Calculated properties

Within r²SCAN+rVV10, LaAsP4 (#11) is found to have a bulk modulus B of 60 GPa.
Within r²SCAN+U, MgFeCrO4 (P4122) is found to have a shear modulus of elasticity of 86 GPa and a Young modulus of 225 GPa.
The (130) surface of Zr4GeC2 (#63) was studied in r²SCAN+rVV10, where its electron work function equals 3.86 eV.
ordered Hg0.5Cd0.5Te (#160) was studied in r²SCAN+rVV10, where its bulk modulus B equals 43 GPa.
Ti2Si (#140) was studied in r2SCAN, where its bulk modulus B equals 149 GPa.
Within DD-RSH-CAM with spin-orbit coupling, AsTeS2 (#1) is found to have an offset of the lowest direct gap above the band gap calculated with DD-RSH-CAM of 0.33 eV.
Tl2Ca3Br8 (#12) was studied in HSE06, where its calculated direct gap Eg^dir equals 5.03 eV.
Within HSE06, tungstenite (tungsten(IV) sulfide) (#194) is found to have a calculated direct gap Eg^dir of 2.24 eV. Measurements on WS2 (P63/mmc) find a smallest direct gap of 1.97 eV (roughly, as the A exciton's energy, at an unstated temperature, by spectroscopic ellipsometry, on exfoliated multilayer flakes).